trigonal vanadium diiodide (No. 164)
functional: PBE+D3(BJ)
single-crystal elastic constant C33: 25.27 GPa
single-crystal elastic constant C44: 8.07 GPa
maximum atom-resolved spin moment: 2.627 μB
Poisson's ratio ν_H in the Hill approximation: 0.255

α-zirconium
functional: GGA-PBE
single-crystal elastic constant C33: 165.9 GPa
single-crystal elastic constant C44: 25.59 GPa
ħω_p (directional average): 3.967 eV
free-carrier plasma energy in the ab plane: 3.803 eV
intraband plasma energy for polarisation parallel to the c axis: 4.277 eV
ρ_0λ averaged over transport directions: 13.56 10⁻¹⁶ Ω m²
experiment: C33 = 164.8 GPa (hcp, single crystal, 298 K), C44 = 32 GPa (single crystal, ultrasonic)

wurtzite SiGe
functional: GFN1-xTB (tight binding)
single-crystal elastic constant C33: 150.5 GPa
single-crystal elastic constant C44: 29.79 GPa
Poisson's ratio ν_H in the Hill approximation: 0.286
estimated Vickers hardness (empirical correlation): 5.706 GPa
longitudinal wave speed c_L in a polycrystal: 5.907 km s⁻¹
transverse wave speed c_T in a polycrystalline solid: 3.235 km s⁻¹

tetragonal GeSi7 (No. 115)
functional: GFN1-xTB (tight binding)
single-crystal elastic constant C33: 125.7 GPa
single-crystal elastic constant C44: 54.89 GPa
Poisson's ratio ν_H in the Hill approximation: 0.272
estimated Vickers hardness (empirical correlation): 6.748 GPa
longitudinal wave speed c_L in a polycrystal: 7.537 km s⁻¹
transverse wave speed c_T in a polycrystalline solid: 4.217 km s⁻¹

chalcopyrite MgSnAs2 (I-42d)
functional: GGA-PBEsol
single-crystal elastic constant C33: 68.43 GPa
single-crystal elastic constant C44: 30.56 GPa
Poisson's ratio ν_H in the Hill approximation: 0.316
longitudinal wave speed c_L in a polycrystal: 4.259 km s⁻¹
transverse wave speed c_T in a polycrystalline solid: 2.207 km s⁻¹
θ_D from elastic constants: 243.7 K

rutile SnO2 (P42/mnm)
functional: GGA-PBE
single-crystal elastic constant C33: 376.2 GPa
single-crystal elastic constant C44: 84.61 GPa
experiment: C33 = 449.6 GPa (single crystal), C44 = 103.1 GPa (cassiterite (rutile structure), 298 K)

Cs2BrI (P4/mmm)
functional: GGA-PBE
single-crystal elastic constant C33: 20.93 GPa
single-crystal elastic constant C44: 2.73 GPa

tetragonal HfSi5N8 (No. 82)
functional: GFN1-xTB (tight binding)
single-crystal elastic constant C33: 246.5 GPa
single-crystal elastic constant C44: 80.92 GPa
Poisson's ratio ν_H in the Hill approximation: 0.343
longitudinal wave speed c_L in a polycrystal: 7.739 km s⁻¹
transverse wave speed c_T in a polycrystalline solid: 3.781 km s⁻¹
θ_D from elastic constants: 568.0 K

h-scandium nitride (No. 194), from an initial WZ structure
functional: GGA-PBE
single-crystal elastic constant C33: 345.1 GPa
single-crystal elastic constant C44: 130.2 GPa
energy per atom referenced to the P63/mmc structure: 0.23 meV/atom
Poisson's ratio ν_H in the Hill approximation: 0.310
longitudinal wave speed c_L in a polycrystal: 8.395 km s⁻¹
transverse wave speed c_T in a polycrystalline solid: 4.401 km s⁻¹

KMgSb (P4/nmm), on the lattice of KMgBi
functional: PW91
single-crystal elastic constant C33: 23.60 GPa
single-crystal elastic constant C44: 10.92 GPa
Poisson's ratio ν_H in the Hill approximation: 0.194
longitudinal wave speed c_L in a polycrystal: 3.389 km s⁻¹
transverse wave speed c_T in a polycrystalline solid: 2.088 km s⁻¹
θ_D from elastic constants: 210.6 K

tetragonal gallium phosphate (No. 82)
functional: r²SCAN
single-crystal elastic constant C33: 58.24 GPa
single-crystal elastic constant C44: 20.38 GPa
Poisson's ratio ν_H in the Hill approximation: 0.196
longitudinal wave speed c_L in a polycrystal: 4.147 km s⁻¹
transverse wave speed c_T in a polycrystalline solid: 2.550 km s⁻¹
θ_D from elastic constants: 340.6 K

tetragonal Mg2SSe (No. 115)
functional: GGA-PBE
single-crystal elastic constant C33: 63.06 GPa
single-crystal elastic constant C44: 26.21 GPa
Poisson's ratio ν_H in the Hill approximation: 0.340
longitudinal wave speed c_L in a polycrystal: 5.284 km s⁻¹
transverse wave speed c_T in a polycrystalline solid: 2.599 km s⁻¹
θ_D from elastic constants: 297.6 K